compound  space group  system  method  remark  result  experimental value
Ca₂FeMoO₆  Fm3̄m  -  LAK  -  density of states within about 0.2 eV of the Fermi energy 0.477 states/eV per atom; electron spin polarization in an energy window around EF -33.47 %; largest local magnetic moment (spin contribution) 1.722 μB  Ca2FeMoO6 (P21/c): ordered moment = 4 μB (for Fe, neutron diffraction)
TaWRh₄Ni₂  P1  -  DFT-HSE06  doubtful: it includes the strain energy of another functional's geometry  formation energy per atom -0.4 eV atom⁻¹  -
In2PbFeCl6  R-3  -  DFT-PBEsol  -  electron spin polarization in an energy window around EF -100 %; largest local magnetic moment (spin contribution) 3.413 μB  -
Cd₆LaSc  P4/mmm  -0.8% biaxial strain in the (001) plane  DFT-PBEsol  -  density of states within about 0.2 eV of the Fermi energy 0.375 states/eV per atom; E(ε) − E(0) 0.380 meV per atom; ⟨σ∥⟩ (tension positive) -0.490 GPa  -
Ti2Sn2S5Se3  P3m1  on the lattice of Hf2Sn2S5Se3  HSE06+D3  -  mean nearest-neighbor separation 2.545 Å; average distance from the Ti site to its 6 nearest neighbors 2.529 Å  -
Hg2Pb2SnSe5  I4/mmm  at 4 GPa  DFT-r2SCAN  -  average volume per atom 25 Å³ per atom  -
C₂₆H₁₆O₂  P2/c  -  HSE06+D3(BJ)  doubtful: it includes the strain energy of another functional's geometry  formation energy per atom 0.0 eV atom⁻¹  -
Ti₂WFe₃  P4/mmm  -  DFT-r2SCAN  doubtful  formation energy per atom -0.1 eV atom⁻¹  -
Bi₆Se₅  C2/m  -  DFT-r2SCAN  without LO-TO splitting  highest-frequency Γ mode without LO–TO splitting 135 cm^-1  -
Na₂BeGeP₂  P3m1  on the lattice of Na2BeGeAs2  DFT-r2SCAN  -  mean nearest-neighbor separation 2.576 Å; average distance from the P site to its 3 nearest neighbors 2.329 Å  -
Au  P6/mmm  -  DFT (LDA)  -  density of states within about 0.2 eV of the Fermi energy 0.257 states/eV per atom; average electron speed at the Fermi level 14.84 10⁵ m/s  -
CoAu₇  Fm3̄m  -  DFT-HSE06  not the ground state; doubtful  magnetic moment 0.3 μ_B/atom  -
VZnGa  P6₃/mmc  at 6 GPa  DFT-HSE06  -  magnetic moment 0.7 μ_B/atom  -
C₆H₂₃N₃NiO₇S  P1̄  -  rVV10  -  largest local magnetic moment (spin contribution) 1.573 μB  -
Al2ZrO5  Cmcm  -  SCAN+rVV10  -  formation energy per atom -3.5 eV atom⁻¹  -
SnAu₂GeP₄  I4̄2m  -  WC  doubtful: it includes the strain energy of another functional's geometry  formation energy per atom 0.0 eV atom⁻¹  -